Computed values

## AlIn2N3 (P-3m1), at 9 GPa
PET-OMat-S (machine-learned potential) results
average volume per atom: 11 A^3/atom

## V2CO (I4_1/amd), on the lattice of Ti2CO
HISS results
N(E) within ~0.2 eV of E_F: 0.381 states/eV per atom

## Zn2IBr3 (P-4m2)
MACE-MPA-0 (machine-learned potential) results
average volume per atom: 28 A^3/atom

## CuNa2As (Cmcm), -2% uniaxial strain along [001]
r2SCANh results
average volume per atom: 21 A^3/atom

## AuBa (R-3m)
DFT-PBEsol results
longitudinal sound velocity v_l (polycrystalline): 2.060 km s⁻¹
transverse elastic wave velocity in the polycrystal: 1.028 km s⁻¹
θ_D from the mean sound velocity: 101.2 K

## Sn2PdCo (P-3m1)
HSE03+SOC results
average volume per atom: 18 A^3/atom

## AuIrSr2C (P4/mmm)
MACE-MPA-0 (machine-learned potential) results
bulk modulus B_0: 62 GPa

## CdI2-type SnSe2, +0.75% uniaxial strain along [1-100]
r2SCAN+D3(BJ) results
remark: without LO-TO splitting
highest-frequency Γ mode without LO–TO splitting: 250 cm^-1

## ZrSe2 (R-3m), at 4 GPa
r2SCAN+rVV10 results
remark: doubtful: the gap is so narrow that the bands may be crossed or inverted
computed minimum direct energy gap: 1.145 eV
experiment: ZrSe2 (P-3m1) at ambient pressure: smallest direct gap = 1.61 eV

## ZrN2O6F2 (P-3m1)
r2SCAN+D3(BJ) results
average volume per atom: 12 A^3/atom

## InBi2TeSe3Cl (Cm)
DFT-r2SCAN results
conduction-band effective mass: 0.29 m₀

## BaMg2As2 (I4/mmm)
DFT-PBEsol results
remark: without LO-TO splitting
highest-frequency Γ mode without LO–TO splitting: 304 cm^-1